Q: What does PBE give for orthorhombic Ag5PS4Cl2 (#38) (-1.6% biaxial strain parallel to (010))?
A: The lowest zone-center optical phonon frequency (negative if imaginary) is 22.52 cm⁻¹, the average high-frequency dielectric constant is 6.405 and the orientationally averaged refractive index in the long-wavelength limit is 2.531.

Q: What does r2SCAN give for orthorhombic perovskite lanthanum scandate?
A: The lowest zone-center optical phonon frequency (negative if imaginary) is 91.58 cm⁻¹.

Task: estimate the PET-OMat-S (machine-learned potential) result for rhombohedral Cu2PI (#166).
Answer: elastic stiffness constant C44 14.20 GPa, ν_H 0.352, longitudinal wave speed c_L in a polycrystal 3.669 km/s, polycrystalline transverse sound velocity 1.753 km/s and Debye temperature Θ_D from the average sound velocity 222.7 K

Q: What does PBEsol give for Mg2Sn (Fm-3m) (on the lattice of Mg2Ge)?
A: The Hill shear modulus is 37.28 GPa, the E_VRH is 97.61 GPa, the elastic stiffness constant C11 is 126.9 GPa, the elastic stiffness constant C12 is 64.28 GPa, the elastic stiffness constant C44 is 41.91 GPa and the ν_H is 0.309.

Q: What does PBEsol give for orthorhombic Ni2MgP (#62) (uniaxial [001] strain of -0.5%)?
A: The average volume per atom is 12.4 Å^3/atom.

Task: estimate the r2SCAN result for trigonal AlInNSb (#156) (remark: doubtful).
Answer: average electron speed at the Fermi level 4.534 10⁵ m/s

Task: estimate the PBE result for rhombohedral AgKO (#160).
Answer: heat of formation -0.44 eV/atom

Task: estimate the SevenNet-l3i5 (machine-learned potential) result for tetragonal PbZrBa2O6 (#123) (remark: without LO-TO splitting).
Answer: maximum zone-center phonon frequency (no LO-TO splitting) 641 cm⁻¹

Q: What does PBEsol give for dhcp aluminum (#194)?
A: The average volume per atom is 16.3 Å^3/atom.
As measured, Al (Fm-3m) has a volume of 16.41 Å³/atom (diffraction).

Task: estimate the PBE0@PBE result for monoclinic LuLaSi2O7 (#5) (applied [100]–[010] shear of +2.25%).
Answer: calculated E_g^dir 7.524 eV

Task: estimate the PBEsol result for trigonal ZnCdMgO3 (#156) (-3% biaxial strain parallel to (0001)).
Answer: hole effective mass m_h* harmonically averaged over directions 1.021 m₀, strain energy 18.76 meV per atom and mean biaxial stress (tension positive) -9.518 GPa

Q: What does r2SCAN+D3(BJ) give for monoclinic aluminum monoselenide (#12)?
A: The hole effective mass m_h* harmonically averaged over directions is 0.464 m₀.